DFT results

Cm(CN2)Cl [P2_1/m]
functional: r²SCAN
largest spin moment within a sphere: 6.54 μB

Hf3Mn4P4 [Immm]
functional: r²SCAN
largest spin moment within a sphere: 2.51 μB
mean spin splitting in the top 1 eV of filled states: 0.080 eV
mean spin splitting in the bottom 1 eV of empty states: 0.093 eV
best other order less best altermagnet: 10 meV per magnetic atom

Na2SrV3O9 [P21/c]
functional: r2SCAN+U
largest spin moment within a sphere: 0.68 μB
best other order less best altermagnet: -4.2 meV per magnetic atom

orthorhombic perovskite lanthanum chromite
functional: r2SCAN+U
largest spin moment within a sphere: 2.37 μB
mean spin splitting in the top 1 eV of filled states: 0.017 eV
mean spin splitting in the bottom 1 eV of empty states: 0.008 eV
best other order less best altermagnet: 9.0 meV per magnetic atom
measured: ordered moment 2.49 μB (powder, for Cr, neutron diffraction)

Ba4Ni3CoS8 [Amm2]
functional: r²SCAN
largest spin moment within a sphere: 2.16 μB

SrFeAl11 [C2/m]
functional: r²SCAN
largest spin moment within a sphere: 1.96 μB

Mn2Ga2Sn [C2/m]
functional: r²SCAN
largest spin moment within a sphere: 3.37 μB

U2RhIn8 [P4/mmm]
functional: r²SCAN
largest spin moment within a sphere: 2.61 μB
measured: ordered moment 1.7 μB (single crystal, for U, single-crystal neutron diffraction)